DFT results

formula & symmetry & case & functional & remark & result & lab value \\
\hline
ThP$_2$ & Pnma & - & r2SCAN+rVV10 & - & maximum Drude plasma frequency 1.28 eV; plasma frequency anisotropy ω$_p$,max/ω$_p$,mid 1.1 & - \\
hexagonal GST & - & - & G0W0 with spin-orbit coupling & - & calculated bandgap 0.36 eV & optical gap 0.5 eV (hexagonal) \\
CaTl$_3$ & Pm$\bar{3}$m & - & r2SCAN+rVV10, from the Fermi surface & - & average Drude plasma frequency 7.53 eV & - \\
PtHg$_2$ & P4/mmm & - & r2SCAN meta-GGA & - & calculated bandgap 0.00 eV & - \\
BaBrO$_2$(ClO$_2$) & Cm & - & r2SCAN meta-GGA & - & theoretical density 4.20 g/cm^3; signed distance to the hull of all other phases (positive above) 339 meV atom⁻¹; cohesive energy 3.16 eV per atom & - \\
SrTiN2 & P4/nmm & - & r2SCAN meta-GGA & - & calculated E$_g$^dir 1.18 eV & band gap 1.63 eV (polycrystal, optical absorption edge) \\
OsGaAl & P4/nmm & - & r2SCAN+rVV10 & - & effective hole mass m$_h$* along the direction of largest mass 0.30 m_0; splitting between the top two valence bands at the VBM 1.45 eV; minimum CB to CB+1 separation ΔE$_{min}$ around the CBM 1.27 eV; minimum energy spacing between the highest and second-highest valence bands near the band edge 1.29 eV; averaged effective mass of the heavier carrier type (electron or hole) 0.55 m_0; contrast in directionality between electrons and holes 1.6 & - \\
K$_2$Au$_2$SnS$_4$ & P$\bar{1}$ & - & r2SCAN+rVV10 with independent particles and HSE06's gap, where absorption reaches 1 per μm & by direct transitions alone, 0.47 eV above the indirect gap & photon energy at α = 1 × 10⁴ cm⁻¹ 3.14 eV & - \\
NaZr$_2$S$_3$Cl$_3$ & P31m & - & r2SCAN+rVV10 & - & total magnetic moment per atom 0.00 μB per atom & - \\
ThCr2Si2-type BaRh2As2 & I4/mmm & - & PBEsol with the coupling to phonons & - & electronic specific heat coefficient γ 10.76 mJ/(mol K²) & - \\
YAl$_2$C$_2$ & P6$_3$/mmc & - & r2SCAN meta-GGA & - & E$_f$ -0.43 eV per atom & - \\
defect chalcopyrite mercury indium selenide & - & - & a calculation of effective masses (r2SCAN on HSE06's structure, without spin-orbit coupling) & - & average effective mass of holes 0.79 m_0; electron density-of-states effective mass 0.13 m_0; lightest principal electron mass 0.13 m_0; largest principal value of the conduction-band effective mass tensor 0.16 m_0; energy separation to the next conduction band at the CBM 2.07 eV; hole density-of-states effective mass 1.71 m_0 & - \\
Ba2HfS4 & I4/mmm & - & r2SCAN+rVV10 & without LO-TO splitting & highest phonon wavenumber at q = 0 (without LO–TO splitting) 370 cm⁻¹ & - \\
Ra$_2$LaTaO$_6$ & C2/m & temperature: 300 & Boltzmann equation in r2SCAN & - & isotropic average of the lattice thermal conductivity at 300 K at the r2SCAN level 1.13 W/mK & - \\
ordered NaZnAs$_{0.5}$P$_{0.5}$ & P$\bar{6}$m2 & - & HSE06 hybrid DFT & - & calculated E$_g$^dir 1.40 eV; theoretical density 3.69 g/cm^3 & - \\
rhombohedral potassium niobate & R3m & - & HSE06 hybrid DFT & - & calculated E$_g$^dir 4.63 eV & - \\
CdSb$_4$Se$_7$ & P$\bar{3}$m1 & - & r2SCAN+D4 & - & E$_f$ -0.34 eV per atom & - \\
ordered Cd$_{0.5}$Zn$_{0.5}$Cl$_2$ & I$\bar{4}$ & - & HSE06 hybrid DFT & - & calculated E$_g$^dir 5.02 eV & - \\
Mg2PdAs & Fm-3m & - & r2SCAN meta-GGA & - & theoretical density 5.52 g/cm^3; cohesive energy 3.07 eV per atom; DOS at E$_F$ 0.353 per eV per atom & - \\
CuGe$_2$P$_3$ & Imm2 & - & r2SCAN meta-GGA & - & theoretical density 4.36 g/cm^3; signed distance to the hull of all other phases (positive above) -30 meV atom⁻¹; cohesive energy 3.77 eV per atom; DOS at E$_F$ 0.03 per eV per atom & CuGe2P3 (phase not stated): density 4.318 g/cm³ \\
Tl$_5$SbO$_5$ & Cmc2$_1$ & - & r2SCAN meta-GGA & - & ε$_∞$ (r2SCAN) 6.44 & - \\
lithium molybdate(IV) (Li$_2$MoO$_3$) & P$\bar{1}$ & - & r2SCAN+U & - & total magnetic moment per atom 0.00 μB per atom & - \\
ScZn$_2$Ge & P4/mmm & - & r2SCAN meta-GGA & - & E$_f$ -0.44 eV per atom & - \\
NaReO$_2$F$_4$ & P$\bar{4}$2$_1$m & - & r2SCAN+rVV10 & - & E$_f$ -2.43 eV per atom & - \\